Computed values

When a N-for-C substitution (site 4 of 5) in rhombohedral Al4C5HfZr (#160) (20% N) is calculated with DFT (PBE), the average DOS within approximately ±0.4 eV of the Fermi level is 0.083 states/eV per atom.
When the (100) facet of monoclinic O2Si (#4) (13.1 Å film) is calculated with HSE06@PBE, the calculated lowest direct band-gap energy E_dir is 3.686 eV. Experiment gives bulk O2Si (P42/mnm) an optical gap of 8.75 eV (single crystal, 290 K, optical absorption threshold).
When a Nb-for-Hf substitution in trigonal HfSe6TiZr (#156) (1 in 4) is calculated with optB88-vdW, the average DOS within approximately ±0.4 eV of the Fermi level is 0.267 states/eV per atom.
When rock-salt HfN is calculated with DFT-LDA, the average DOS within approximately ±0.4 eV of the Fermi level is 0.297 states/eV per atom.
When a S-for-C substitution (site 1 of 3) in monoclinic C5NTi6 (#12) (1 in 15) is calculated with DFT (PBE), the average DOS within approximately ±0.4 eV of the Fermi level is 0.235 states/eV per atom.
When the (11-20) facet of rhombohedral FePd (#166) (6.8 Å film) is calculated with DFT (PBE), the average nearest-neighbor distance ⟨dNN⟩ is 2.572 angstrom, the vertical distance between the film's topmost and bottommost nuclei is 5.431 angstrom and the shortest interatomic distance is 2.459 angstrom.
We ran DFT-LDA on a sheet of Zr2Se3S (Cm) (2 layers) and found that its conduction band minimum below the vacuum level is 5.65 eV.
We ran DFT-LDA on a two-dimensional (2D) nanosheet of rhombohedral IPZn2 (#160) (3 layers) (remark: doubtful) and found that its ionization potential is 4.63 eV.
When Cd2SnO4 (Pbam) is calculated with MACE-MPA-0 (machine-learned potential), the V/N is 13.2 Å^3/atom. Experimentally, it has a volume of 12.51 Å³/atom (diffraction).
We ran DFT (PBEsol) on a Ga-for-Zn substitution (next to 4 S) in tetragonal ordered ZnS0.6Se0.4 (#119) (1 in 25) (remark: doubtful: the moment doesn't fit the electron count, so bands are partly filled on this k-mesh) and found that its calculated largest gap near EF is 1.382 eV and its calculated gap between the highest occupied and lowest unoccupied levels is 0.000 eV.
We ran HSE06+D3(BJ) on the (110) facet of zinc-blende CSn (5.3 Å film, hydrogen-capped) and found that its conduction band minimum below the vacuum level is 2.07 eV.
We ran DFT (PBE) on a neutral Cu-site vacancy in tetragonal Ba2CuO2Se (#123) (24-atom cell, from the pure elements) and found that its formation energy E_f is 0.56 eV.
We ran PBE+D3(BJ) on a sheet of RhAsI (P3m1) (1 layer) (remark: doubtful) and found that its E_vac − EF is 4.57 eV.
When orthorhombic Rh2Sn (#62) is calculated with DFT (PBEsol), the V/N is 15.5 Å^3/atom. Measurements on it find a volume of 15.94 Å³/atom (diffraction).
We ran DFT (PBE) on a La-for-Ba substitution in tetragonal BaPtSi3 (#107) (1 in 5) and found that its average DOS within approximately ±0.4 eV of the Fermi level is 0.320 states/eV per atom.
When the (111) facet of cubic Cl6Cs2Hf (#225) (6.0 Å film) is calculated with HSE06@PBE, the calculated lowest direct band-gap energy E_dir is 5.927 eV. In experiments on bulk Cl6Cs2Hf (Fm-3m), the optical gap is 5.6 eV (powder, photoluminescence excitation maximum of the intrinsic 375 nm emission).
We ran GW (G₀W₀@PBE) on K2H4PN (Pm) and found that its calculated band gap is 4.10 eV.
We ran r2SCAN meta-GGA on the (11-20) surface of AlWRu (P3m1) (5.7 Å film) and found that its E_vac − EF is 4.31 eV.
We ran PBE+D3(BJ) on a two-dimensional (2D) nanosheet of monoclinic MoReS4 (#6) (2 layers) and found that its E_vac − EF is 4.39 eV.
We ran DFT (PBEsol) on trigonal AlCoRh (#156) and found that its V/N is 12.6 Å^3/atom.
We ran DFT (PBEsol) on a Si-for-P substitution in rhombohedral AlGaNP (#160) (1 in 7) and found that its calculated gap between the highest occupied and lowest unoccupied levels is 0.000 eV.
We ran DFT (PBEsol) on a P-for-As substitution in lautite (AsCuS) (#62) (25% P) and found that its average DOS within approximately ±0.4 eV of the Fermi level is 0.114 states/eV per atom.
When a Zr-for-Lu substitution (site 1 of 3) in trigonal LuO3Y (#156) (11.1% Zr) is calculated with DFT (PBE), the net magnetic moment of the simulation cell (spin only) is 1 Bohr magnetons and the maximum local spin moment is 0.466 Bohr magnetons.
We ran DFT-LDA on the (11-20) facet of rhombohedral CrNaSe2 (#166) (3.7 Å film) and found that its calculated band gap is 0.00 eV.